Computed values

Compound, Space group, System, Theory, Result, measured
ordered W0.75Mo0.25S0.25Se1.75, P3m1, "neutral W vacancy defect (VW) (site 1 of 3), pure-element reservoirs, 36-atom supercell", r2SCAN+D3(BJ), ΔEf 5.12 eV, -
GaSe (gallium(II) selenide), -, 2D sheet, PBE+D3, electron affinity χ 3.81 eV, -
CdSn5O6, Pmm2, "F substitutional on O (FO) (site 1 of 4), 1-in-12 replacement", r2SCAN+D3(BJ), substitution energy -0.67 eV, -
CaAl2Si2-type BaCd2As2(10-11) surface, P-3m1, film 13.9 angstroms in thickness, HSE06@PBE, calculated minimum vertical band gap 0.919 eV, "bulk BaCd2As2 (P-3m1): band gap = 0.73 eV (powder, photoluminescence)"
B20 RuGe(001) surface, -, film 4.9 angstroms in thickness, PET-OMAD-S (machine-learned potential), surface energy per unit area 1.46 J m⁻², -
Be10HfZr, P6/mmm, -, DFT-PBE, V/N 10.3 Å^3/atom, -
AlN (aluminium nitride), F-43m, "(110) facet, film 9.3 angstroms in thickness", HSE06@PBE, electron affinity χ 2.72 eV, "AlN (phase not stated): electron affinity = 1.9 eV (clean surface, approximate)"
ordered SnSSe0.5Te0.5, P3m1, with -0.75% equibiaxial strain parallel to (0001) in the ordered crystal's frame, DFT (LDA), N(E) within ~0.4 eV of EF 0.288 states/eV per atom, -